Calculated properties

Within HSE06, GeO2 [#31] is found to have a volume of 9.5 Å³/atom. As measured, GeO2 (P42/mnm) has a volume of 9.22 Å³/atom (diffraction). chalcopyrite AgInS2 [I-42d] was studied in r²SCAN+rVV10, where its volume equals 24.2 Å³/atom. Experimentally, it has a volume of 24.16 Å³/atom (diffraction). Within HSE06, MoO9W2 [#3] is found to have a volume of 14.3 Å³/atom. Within r²SCAN, BErO3 [#167] is found to have a volume of 11.5 Å³/atom. Measurements on BErO3 (C2/c) find a volume of 10.79 Å³/atom (293 K, diffraction). AuMgSb [#120] was studied in r²SCAN+rVV10, where its volume equals 21.8 Å³/atom. Within GGA-PBEsol, AlOs4Si3 [#123] is found to have a volume of 12.8 Å³/atom. AsBiHf4Sb2Ta8 [#25] was studied in r²SCAN, where its volume equals 19.6 Å³/atom. Within r²SCAN, HfLu4O8 [#36] is found to have a volume of 15.2 Å³/atom. InNO4 [#2] was studied in r²SCAN+rVV10, where its volume equals 12.5 Å³/atom. AlSe [#194] was studied in r²SCAN+rVV10, where its volume equals 25.0 Å³/atom. CaNd5P2S4 [C2/m] was studied in r²SCAN, where its volume equals 24.4 Å³/atom. Co2MgO4 [#62] was studied in r²SCAN, where its volume equals 8.5 Å³/atom. Within HSE06, β-GaLiO2 is found to have a volume of 10.8 Å³/atom. As measured, it has a volume of 10.75 Å³/atom (diffraction). Bi6Ge17Mg49Sb4 [#216] was studied in HSE06, where its volume equals 24.4 Å³/atom. NbO5U [#12] was studied in r²SCAN, where its volume equals 15.9 Å³/atom. Within r²SCAN+rVV10, AsNaSSe [#6] is found to have a volume of 23.4 Å³/atom.